{"compound": "InNi2Sb (100)", "space_group": "Pmn21", "system": "7.6 Å thick film", "method": "DFT-PBE", "mean distance to the closest neighbouring atom [angstrom]": 2.526, "film thickness (nucleus to nucleus) [angstrom]": 6.224, "min. internuclear distance [angstrom]": 2.459}
{"compound": "ordered W0.5Mo0.5O3", "space_group": "P4cc", "system": "neutral Mo-on-W antisite, vs. pure elements, 32 atoms/cell", "method": "DFT-PBEsol", "formation energy [eV]": 0.94}
{"compound": "NbS2", "system": "sheet", "method": "DFT-r2SCAN", "average DOS within approximately ±0.4 eV of the Fermi level [states/eV per atom]": 0.514, "in-plane ⟨Y2D⟩ [N/m]": 86.19}
{"compound": "scandium sesquioxide (Sc2O3)", "space_group": "R-3c", "system": "Pb replacing Sc, dopant: Pb, 25%", "method": "DFT-HSE06", "calculated maximum bandgap in the neighbourhood of the Fermi energy [eV]": 3.159, "calculated HOMO-LUMO energy gap ΔEHL [eV]": 0.760, "cell spin magnetic moment [μB]": 1, "largest local magnetic moment (spin contribution) [μB]": 0.192, "measured": "undoped Sc2O3 (cubic, Ia-3): band gap 6.0 eV"}
{"compound": "Ge5Si", "space_group": "Imm2", "method": "MACE-MPA-0 (machine-learned potential)", "mean atomic volume [Å³/atom]": 22.8}
{"compound": "ordered NaBr0.5Cl0.5", "space_group": "P4/mmm", "method": "PBE+D3(BJ)", "calculated energy band gap [eV]": 4.64}
{"compound": "AlB2-type vanadium diboride (11-20)", "space_group": "P6/mmm", "system": "6.0 Å thick film", "method": "MACE-MPA-0 (machine-learned potential)", "γ_surf [J/m^2]": 3.12}
{"compound": "Al4TaTi (100)", "space_group": "P2/m", "system": "6.0 Å thick film", "method": "PET-OMat-S (machine-learned potential)", "γ_surf [J/m^2]": 1.68}
{"compound": "protactinium(IV) bromide (PaBr4)", "space_group": "I41/amd", "method": "DFT-PBEsol", "magnetic moment per atom [μB per atom]": 0.20}
{"compound": "RhRu (001)", "space_group": "C2/m", "system": "12.3 Å thick film", "method": "DFT-r2SCAN", "γ_surf [J/m^2]": 2.76}
{"compound": "dibarium nitride (Ba2N)", "space_group": "R-3m", "system": "(11-20) face, 9.8 Å thick film", "method": "DFT (LDA)", "calculated energy band gap [eV]": 0.00, "measured": "bulk Ba2N (R-3m): band gap 0 eV (metallic, no gap)"}
{"compound": "ordered Cd0.5Hg0.5S (11-20)", "space_group": "P3m1", "system": "6.3 Å thick film", "method": "DFT-r2SCAN", "IP [eV]": 6.19}
{"compound": "BiSbSeTe2", "space_group": "Pm", "method": "PET-MAD-S 1.6+D3(BJ) (machine-learned potential)", "mean atomic volume [Å³/atom]": 32.1}
{"compound": "HgNa2O2 (110)", "space_group": "I4/mmm", "system": "4.9 Å thick film", "method": "PBE0@PBE", "IP [eV]": 6.45}
{"compound": "Cu2InGaO4", "space_group": "P-3m1", "system": "(11-20) surface, 6.3 Å film", "method": "DFT (LDA)", "IP [eV]": 5.28}
{"compound": "CdSnO3", "space_group": "C2/m", "system": "(001) surface, 21.6 Å film", "method": "DFT-PBEsol", "remark": "doubtful: it includes the strain energy of another functional's geometry", "γ_surf [J/m^2]": 1.00}
{"compound": "Ni", "space_group": "Fm-3m", "method": "DFT-PBEsol", "mean atomic volume [Å³/atom]": 10.4, "measured": "volume 10.94 Å³/atom (293 K, diffraction)"}
{"compound": "ε-elemental iron", "method": "DFT (LDA)", "mean atomic volume [Å³/atom]": 9.5, "measured": "Fe (Im-3m): volume 11.76 Å³/atom (298 K, diffraction)"}
{"compound": "Al6P4SbAs", "space_group": "Cm", "method": "PBE+D3(BJ)", "remark": "doubtful", "hole conductivity effective mass (directional harmonic mean) [m₀]": 0.470}
{"compound": "Ga3CaSi (100)", "space_group": "I4mm", "system": "4.5 Å thick film", "method": "PET-OMat-S (machine-learned potential)", "γ_surf [J/m^2]": 0.53}
{"compound": "PtMgO2", "space_group": "R-3m", "system": "neutral Pt monovacancy, vs. pure elements, 28 atoms/cell", "method": "PET-OMat-S (machine-learned potential)", "formation energy [eV]": 3.49}
{"compound": "ZrSiC2", "space_group": "P63mc", "method": "DFT-PBEsol", "mean atomic volume [Å³/atom]": 13.1}
{"compound": "γ-TaNO", "method": "DFT-PBEsol", "cell length a [angstrom]": 13.06, "b-axis lattice constant [angstrom]": 3.866, "lattice parameter c [angstrom]": 6.699, "density ρ [g/cm^3]": 8.697, "mean distance to the closest neighbouring atom [angstrom]": 1.947, "lattice parameter β (conventional cell) [°]": 107.6, "measured": "a = 12.931, b = 3.874, c = 6.698 Å (powder X-ray diffraction, on the paper's own axes)"}
{"compound": "iron thiophosphate (FePS3)", "system": "neutral P-on-Fe antisite in a sheet, supercell size: 30 atoms", "method": "DFT-PBEsol", "calculated maximum bandgap in the neighbourhood of the Fermi energy [eV]": 0.245, "calculated HOMO-LUMO energy gap ΔEHL [eV]": 0.000}
{"compound": "SnHfO4 (100)", "space_group": "Cmmm", "system": "10.3 Å thick film", "method": "DFT-PBE", "CBM depth below vacuum [eV]": 6.22}
{"compound": "MgRbBO3", "space_group": "P63/mmc", "system": "neutral Mg monovacancy, supercell size: 36 atoms", "method": "DFT (LDA)", "remark": "doubtful: the moment doesn't fit the electron count, so bands are partly filled on this k-mesh", "cell spin magnetic moment [μB]": 1.792, "largest local magnetic moment (spin contribution) [μB]": 0.081}
{"compound": "SnW2TaSe3S5", "space_group": "P3m1", "system": "neutral Se monovacancy (next to 3 W), vs. pure elements, 48 atoms/cell", "method": "PET-MAD-S 1.6 (machine-learned potential)", "remark": "doubtful: it includes the strain energy of another functional's geometry", "formation energy [eV]": 3.96}
{"compound": "InGaTe2", "space_group": "R-3m", "system": "neutral Ga vacancy, 28-atom cell, from the pure elements", "method": "MACE-MPA-0 (machine-learned potential)", "formation energy [eV]": 0.35}
{"compound": "Al2Ti2CN", "space_group": "Imm2", "method": "PET-MAD-S 1.6 (machine-learned potential)", "arithmetic mean of the Voigt and Reuss shear moduli [GPa]": 109.0, "E_VRH [GPa]": 268.8}
{"compound": "PtAu", "system": "(110)-oriented film, around 8 angstroms thick, outermost gold swapped out for titanium", "method": "DFT (LDA)", "WF [eV]": 4.83}
{"compound": "1T-SnSSe", "system": "freestanding sheet, 2 layers thick", "method": "HSE06@PBE", "calculated minimum direct band gap [eV]": 1.883}
{"compound": "rutile ZnF2", "space_group": "P42/mnm", "method": "r2SCAN+D4", "total (electronic + ionic) dielectric constant": 7.5}